Crystal	Symmetry	System	Functional	Remark	Result	experiment
CaAu3Ga2	Cmmm	-	HSE	-	density of states within about 0.4 eV of the Fermi level 0.288 states/eV per atom; highest zone-centre vibration of the computed cell 228.3 cm⁻¹	-
trigonal AgScS2	P3m1	-	HSE	doubtful: it includes the strain energy of another functional's geometry	formation energy -1.4 eV per atom	-
rhombohedral ordered In0.25Ga0.25Al0.5P	R3m	-	GGA-PBEsol	-	hole mass (harmonic mean over directions) 0.299 m_e	-
rhombohedral MgLa2HfO6	R-3	-	PET-OMAD-S+D3(BJ) (machine-learned potential)	-	shear modulus (Hill average) 72.48 GPa; Young's modulus (Hill average) 185.6 GPa; elastic constant C11 253.9 GPa; elastic constant C12 117.0 GPa; elastic constant C13 73.85 GPa; elastic constant C33 237.4 GPa	-
Li2CdPbO4	I-42m	-	GW (G0W0 from HSE06)	-	calculated smallest direct gap 2.691 eV	-
Sc2MgSe4	R3m	-	SevenNet-l3i5 (machine-learned potential)	-	volume 27 Å³ per atom	-
Zr4RuPd	P4/mmm	-	HSE12s	-	density of states within about 0.2 eV of the Fermi level 0.675 states/eV per atom	-
La2Mn2O3Se2	I4/mmm	-	GGA-PBEsol	doubtful: the gap is so narrow that the bands may be crossed or inverted	calculated band gap 0.1 eV	optical gap 1.56 eV (single crystal, dark exciton)
rhombohedral PdPt2As2	R-3m	-	PET-OMat-S (machine-learned potential)	-	shear modulus (Hill average) 32.09 GPa; Young's modulus (Hill average) 89.23 GPa; elastic constant C11 170.2 GPa; elastic constant C12 104.5 GPa; elastic constant C13 117.2 GPa; elastic constant C33 219.1 GPa	-
orthorhombic Pb3CdSeTe3	Amm2	-	PET-OMAD-S (machine-learned potential)	-	bulk modulus 26 GPa	-
rhombohedral magnesium selenide	R3m	+2% uniaxial strain along [1-100]	r²SCAN	-	lowest optical phonon at the zone centre (negative if imaginary) 52.34 cm⁻¹; mean electronic relative permittivity 4.241; long-wavelength refractive index (mean over directions) 2.059	unstrained MgSe (phase not stated): refractive index 2.42 (at 589 nm); unstrained MgSe (rock-salt, Fm-3m): electronic permittivity 5.95
monoclinic Ga2AlB3N2P4	Cm	+0.75% biaxial strain in the (001) plane	GGA-PBEsol	-	lowest optical phonon at the zone centre (negative if imaginary) 79.84 cm⁻¹	-